DFT results

Formula & Space group & System & Theory & Remark & Result & experiment \\
\hline
Sn2Ge5Si & P3m1 & - & r²SCAN & - & volume 25.4 Å³/atom & - \\
ZnSnN2 & P-6m2 & - & PBE+D3(BJ) & - & volume 14.8 Å³/atom & - \\
fluorite-type CoSi2 & Fm-3m & at 12 GPa & PBEsol & - & volume 11.8 Å³/atom & CoSi2 (Fm-3m) at ambient pressure: volume = 12.87 Å³/atom (diffraction) \\
cubic NaLaSn₂O₆ (sodium lanthanum tin oxide) & Fm3̄m, #225 & at 5 GPa & RPBE & - & computed lowest direct band-gap energy E_dir 1.863 eV & - \\
W3MoSe8 & Pmm2 & +1.5% biaxial strain in the (010) plane & GFN1-xTB (tight binding) & doubtful & effective mass of electrons 0.96 m0 & - \\
Hf3Zr2S10 & - & sheet & RPBE & doubtful & effective mass of electrons 0.52 m0 & - \\
TaNbN2 & P-6m2 & +1% biaxial strain in the (0001) plane & PBEsol & - & computed E_gap 0.00 eV & - \\
vacancy-ordered double perovskite cesium tellurium iodide & - & - & PBE & - & bulk modulus B_0 14 GPa & - \\
CaCu5-type LaNi5 & P6/mmm & -1.5% biaxial strain in the (11-20) plane & PBEsol & - & a 4.878 Å; c-axis lattice parameter 3.860 Å; density 8.893 g/cm³; avg. NN distance r_NN 2.457 Å; minimum first-shell coordination distance d_min of Ni 2.378 Å; largest Ni–ligand distance in the first coordination shell 2.495 Å & unstrained LaNi5 (P6/mmm): a = 5.017, c = 3.986 Å (polycrystal), density = 8.3 g/cm³ (298 K, as-cast) \\
monoclinic Zr₂TiPdSi₄ (zirconium titanium palladium silicide) & Pm, #6 & - & SCAN & - & electronic DOS in a window of about ±0.2 eV centered on the Fermi energy 0.373 states/eV per atom & - \\
tetragonal K₂CuCl₄ (potassium copper chloride) & P4/mmm, #123 & - & PET-OMat-S+D3(BJ) (machine-learned potential) & not the ground state & G_H 8.86 GPa; Hill-averaged Young's modulus 22.18 GPa; c11 31.16 GPa; c12 4.57 GPa; c13 8.88 GPa; c33 27.03 GPa & - \\
orthorhombic zirconium diphosphide & Pnma, #62 & +3% uniaxial strain along [010] & PBE & - & a 6.459 Å; unit-cell parameter b 3.626 Å; c-axis lattice parameter 8.752 Å; density 4.964 g/cm³; avg. NN distance r_NN 2.615 Å; minimum first-shell coordination distance d_min of Zr 2.709 Å & ZrP2 (Pnma): a = 6.505, b = 3.517, c = 8.757 Å (diffraction, on the paper's own axes); unstrained ZrP2 (Pnma): density = 5.098 g/cm³ (X-ray) \\
orthorhombic TiAlAs (titanium aluminum arsenide) & Fdd2, #43 & - & optB88-vdW & - & electronic DOS in a window of about ±0.2 eV centered on the Fermi energy 0.353 states/eV per atom & - \\
monoclinic silicon & C2/m, #12 & +3.6% uniaxial strain along [100] & PBEsol & without LO-TO splitting & maximum zone-center phonon frequency (no LO-TO splitting) 525 cm-1 & unstrained Si (Fd-3m): highest zone-centre phonon = 520 cm⁻¹ (Raman scattering) \\
hexagonal lanthanum ditelluride & P6₃/mmc, #194 & - & r²SCAN+D3(BJ) & - & volume 37.7 Å³/atom & LaTe2 (P4/nmm): volume = 31.74 Å³/atom (diffraction) \\
rhombohedral InGaO₃ (indium gallium oxide) & R3c, #161 & +0.8% biaxial strain in the (11-20) plane & PBEsol & - & computed lowest direct band-gap energy E_dir 1.660 eV & unstrained InGaO3 (β-Ga2O3 type, C2/m): band gap = 3.3 eV (approximate) \\
trigonal Mg₂AsI & P3m1, #156 & - & r²SCAN0 & - & computed E_gap 3.43 eV & - \\
trigonal tellurium & - & +1% uniaxial strain along [11-20] & PBE+D3(BJ) & - & volume 32.2 Å³/atom & unstrained Te (P3121): volume = 33.94 Å³/atom (diffraction) \\
monoclinic titanium orthosilicate & P2, #3 & +3% biaxial strain in the (100) plane, other dimensions held & LAK & - & computed lowest direct band-gap energy E_dir 4.452 eV & - \\
orthorhombic KLi₂AuO₂ (potassium lithium gold oxide) & Imm2, #44 & - & MACE-MPA-0 (machine-learned potential) & - & volume 16.2 Å³/atom & - \\
orthorhombic TiFe₃Ge₈ (titanium iron germanide) & C222, #21 & - & optB88-vdW & - & net magnetic moment μ 0.21 μB/atom & - \\
spinel cadmium chromium selenide & - & - & PET-OMat-S (machine-learned potential) & - & G_H 23.81 GPa; Hill-averaged Young's modulus 63.75 GPa; c11 88.45 GPa; c12 54.65 GPa; c44 29.96 GPa; Poisson's ratio ν_H in the Hill approximation 0.339 & - \\
trigonal Ca₂PH & P3m1, #156 & - & PBE & - & formation energy per atom -0.83 eV atom⁻¹ & - \\
orthorhombic intermetallic Ta₃NbWMo₃ & Cmm2, #35 & +0.5% biaxial strain in the (001) plane & PBE & - & volume 17.0 Å³/atom & - \\